Simulation summary

Crystal; Symmetry; Case; Theory; Remark; Result; experimental value
CdAuSb; P63mc; -; DFT-PBEsol; -; bulk modulus B_0 77 GPa; -
monoclinic CoGe2; C2/m; (001)-plane biaxial strain: +3%, cell clamped out of plane; HISS; -; density of states N(E) averaged over approximately E_F ± 0.2 eV 0.352 states/eV per atom; -
orthorhombic O4TiZr; Pmmm; uniaxially strained by +1.2% along [010]; DFT (LDA); -; calculated E_gap 1.77 eV; unstrained O4TiZr (alloy, Pbcn): band gap 3.65 eV (diffuse reflectance at room temperature)
orthorhombic Al4AsNP2; Pmm2; -; DFT (LDA); doubtful; electron effective mass 0.27 mₑ; -
tetragonal Co3Ta; I4/mmm; -; DFT-r2SCAN; -; "power reflection coefficient at 589 nm 59.69 %; refractive index at 589 nm 4.791; Im(ñ) at 589 nm 3.742; refractive index at 193 nm 1.247; Im(ñ) at 193 nm 2.537"; -
rhombohedral Hg4MgS3Se2; R3m; -; DFT-PBEsol; -; bulk modulus B_0 55 GPa; -
CrAs2; Pnn2; at 7.5 GPa; N12; -; maximum atom-resolved spin moment 1.654 μ_B; -
hexagonal LuNi3Si2; P6/mmm; (0001)-plane biaxial strain: +1.5%, cell clamped out of plane; DFT-r2SCAN; -; "average nearest-neighbor distance ⟨d_NN⟩ 2.438 Å; shortest Lu–neighbor distance in the first coordination shell 2.976 Å; longest Lu–neighbour distance in the first coordination sphere 3.140 Å"; -